First-principles data

A sheet of HfBr2 was studied in WC (remark: doubtful), where its hole effective mass (harmonic mean over directions) equals 0.928 m₀.
Within PET-OMAD-S (machine-learned potential), MgGeN2 (R3m) (at 10 GPa) is found to have an atomic volume of 11.2 Å^3/atom.
Within GGA-PBE, CoFe2O4 (F-43m) is found to have a net spin moment of 1.16 μB/atom. In experiments on CoFe2O4 (spinel, Fd-3m), the saturation moment per atom is 0.529 μB (0 K).
Within WC, body-centered cubic Ni is found to have a net spin moment of 0.49 μB/atom. Measurements on Ni (bcc, Im-3m) find a saturation moment per atom of 0.52 μB (film under 3.5 nm thick on GaAs(001)).
Within PET-OMAD-S (machine-learned potential), SnGe3 (P-4m2) (-1% biaxial strain in the (100) plane) (remark: without LO-TO splitting) is found to have a highest phonon wavenumber at q = 0 (without LO–TO splitting) of 262 cm-1.
Zr2P2S (P63/mmc) was studied in GGA-PBEsol, where its atomic volume equals 20.3 Å^3/atom.
Within LDA, AuI (P42/ncm) is found to have a GH of 9.82 GPa, a Young's modulus E in the Hill approximation of 25.92 GPa, an elastic stiffness coefficient c11 of 39.88 GPa, an elastic stiffness coefficient c12 of 19.14 GPa and an elastic stiffness coefficient c13 of 15.88 GPa.
ordered MoS1.5Se0.5 (P3m1) was studied in LDA, where its atomic volume equals 17.7 Å^3/atom.
Within GGA-PBE, AuCu2Co (F-43m) is found to have an E_f of 0.21 eV atom⁻¹.
WVS4 (P-6m2) (-3% biaxial strain in the (0001) plane, other dimensions held) was studied in SCAN, where its mean density of states in a window of roughly ±0.2 eV centred on EF equals 0.136 states/eV per atom, its spin polarization near EF equals -44.34 % and its maximum spin magnetic moment on a single atom equals 0.919 μB.
Within PET-OMat-S+D3(BJ) (machine-learned potential), 2H-WSe2 (+1% biaxial strain in the (0001) plane) is found to have an atomic volume of 20.3 Å^3/atom. Experimentally, unstrained WSe2 (P63/mmc) has a volume of 20.26 Å³/atom (diffraction).
Within LDA, ScAlO3 (R3c) (remark: doubtful) is found to have a me* of 2.69 m₀.
Within GGA-PBEsol, Al7Ga2P3As6 (Cm) (-3% uniaxial strain along [100]) is found to have an atomic volume of 21.7 Å^3/atom.
Within SevenNet-0 (machine-learned potential), Na5Pb2O6 (P-31m) is found to have a lowest zone-center optical phonon frequency (negative if imaginary) of -130.2 cm-1.
ordered ZnTe0.75S0.25 (Cm) (+3% uniaxial strain along [010]) was studied in GGA-PBEsol, where its me* equals 0.12 m₀.
NiCu4 (C2/m) (-3% biaxial strain in the (001) plane) was studied in GGA-PBE, where its mean density of states in a window of roughly ±0.2 eV centred on EF equals 0.457 states/eV per atom, its energy difference ΔE with respect to the unstrained lattice equals 14.68 meV per atom and its mean in-plane stress (negative in compression) equals -6.914 GPa.
Within GGA-PBE, Mg4SnN4 (P-43m) is found to have a lowest zone-center optical phonon frequency (negative if imaginary) of 183.9 cm-1 and an optical birefringence (extraordinary minus ordinary) of 0.000.
19H-SiC (+3% biaxial strain in the (0001) plane) was studied in GGA-PBE, where its energy difference ΔE with respect to the unstrained lattice equals 31.38 meV per atom and its mean in-plane stress (negative in compression) equals 15.29 GPa.
B4N3P (Pmm2) was studied in GGA-PBEsol, where its atomic volume equals 7.2 Å^3/atom.
Within GGA-PBE, GaAlO3 (Pmn21) (+1% biaxial strain in the (001) plane) (remark: doubtful) is found to have a hole effective mass (harmonic mean over directions) of 2.839 m₀.
Within BLYP, a sheet of In5GaSe6 (+2% biaxial strain in its plane) is found to have a calculated minimum direct band gap of 1.493 eV.
Within GGA-PBEsol, Zr3VC4 (Pm-3m) is found to have a Poisson's ratio (Hill) of 0.212, a polycrystalline longitudinal elastic wave velocity vl of 8.531 km/s, a polycrystalline shear wave velocity of 5.156 km/s and a ΘD (elastic) of 745.5 K.
Within MACE-MPA-0 (machine-learned potential), Si2CN4 (Aea2) is found to have an atomic volume of 13.6 Å^3/atom.
A sheet of As2Br2ClI3 was studied in PBE+D3 (remark: doubtful), where its CBM depth below vacuum equals 3.98 eV.
W3Mn3Pt2 (P-6m2) was studied in GGA-PBE, where its mean density of states in a window of roughly ±0.2 eV centred on EF equals 0.941 states/eV per atom.
Within GGA-PBEsol, W4Mo2Ir3Ag3 (Pm) (-3% biaxial strain in the (001) plane) is found to have a calculated bandgap of 0.00 eV.
Within LDA, InAlPSb (R3m) (+2% biaxial strain in the (0001) plane) is found to have a (0001) out-of-plane strain of -1.139 %.
alpha-BeCl2 (Ibam) was studied in rev-vdW-DF2, where its atomic volume equals 21.7 Å^3/atom. In experiments on it, the volume is 22.58 Å³/atom (diffraction).
Within SevenNet-0 (machine-learned potential), AlCdInO4 (R3m) is found to have an E_f of -1.91 eV atom⁻¹.
Within GGA-PBE, TaSi5C6 (P31m) (remark: doubtful) is found to have a mean density of states in a window of roughly ±0.4 eV centred on EF of 0.253 states/eV per atom.
BaPbHf2O6 (Pmm2) (+2.4% uniaxial strain along [001]) was studied in GGA-PBEsol, where its lowest zone-center optical phonon frequency (negative if imaginary) equals 39.06 cm-1, its direction-averaged optical dielectric constant equals 5.275 and its polarization-averaged long-wavelength refractive index equals 2.297.
Within TPSS, HfCoVSi2 (I-4m2) (remark: doubtful: it includes the strain energy of another functional's geometry) is found to have an E_f of -0.54 eV atom⁻¹.